Simulation summary

## Ga3B2As4Sb (Cm)
HSE06 hybrid DFT results
remark: doubtful: it includes the strain energy of another functional's geometry
ΔHf: -0.1 eV per atom

## Zr3GeP (No. 2)
HSE06 hybrid DFT results
remark: doubtful: it includes the strain energy of another functional's geometry
ΔHf: -1.0 eV per atom

## NpH3 (P-3m1)
DFT-LDA results
remark: doubtful: the result may have an error that comes from the set-up or the analysis
largest on-site spin moment: 2.684 Bohr magnetons

## C8H2Cl4O4 (C2/m)
rVV10 results
remark: doubtful
directionally averaged hole effective mass (harmonic mean): 4.465 m_0

## Ti5CrMn6 (No. 71), at 5 GPa
mBEEF results
electronic density of states near the Fermi level (within about 0.4 eV): 0.932 states/eV per atom

## Ba2TiTaO6 (No. 225), at 3 GPa
r2SCAN meta-GGA results
cell volume per atom: 13 Å^3/atom

## Ba2Pd2SeS3 (No. 5)
r2SCAN meta-GGA results
ρ: 5.178 g/cm^3
mean nearest-neighbour distance: 2.580 Å
cell parameter a: 15.70 Å
unit-cell parameter b: 6.905 Å
c lattice constant: 10.80 Å
angle β between the conventional lattice vectors a and c: 133.5 deg

## CeAu2Si2 (I4/mmm)
OFR2 results
calculated electronic band gap: 0.0 eV
experiment: band gap 0 eV (a metal, no gap)

## cubic antiperovskite Ba3SnO, +3% uniaxial strain parallel to [001]
r2SCAN meta-GGA results
ρ: 5.469 g/cm^3
mean nearest-neighbour distance: 2.960 Å
shortest bond length from Ba to its first coordination sphere: 2.715 Å
longest Ba–neighbour distance in the first coordination sphere: 2.814 Å
⟨ε⊥⟩: -0.634 %

## Ruddlesden-Popper Sr2TiO4 (No. 139), +0.5% equibiaxial strain in (001)
r2SCANh results
calculated electronic band gap: 3.2 eV
experiment: unstrained Sr2TiO4 (I4/mmm): band gap 3.52 eV (powder, 295 K, diffuse reflectance)

## Pu2SOF2 (No. 115)
DFT (PBEsol) results
cell volume per atom: 17 Å^3/atom

## Sn2OF2 (No. 137)
DFT (PBEsol) results
cell parameter a: 7.815 Å
c lattice constant: 5.517 Å
ρ: 5.745 g/cm^3
mean nearest-neighbour distance: 2.253 Å
experiment: Sn2OF2 (C2/m): density 5.11 g/cm³ (single crystal, measured density)

## FeNiSb (No. 189)
WC results
remark: not the ground state
magnetization M: 0.7 Bohr magnetons per atom
experiment: FeNiSb (C1_b half-Heusler, F-43m): saturation moment per atom 0.787 μB

## BaSnF6 (No. 225)
DFT-LDA results
calculated electronic band gap: 5.7 eV

## Pd3TeSSe4 (No. 156)
rev-vdW-DF2 results
cell volume per atom: 20 Å^3/atom

## FeIr4Ni4 (I4/mmm), on the lattice of FeCo4Ni4
r2SCAN meta-GGA results
electronic density of states near the Fermi level (within about 0.2 eV): 0.864 states/eV per atom
near-EF spin polarization: 2.56 %
largest on-site spin moment: 2.440 Bohr magnetons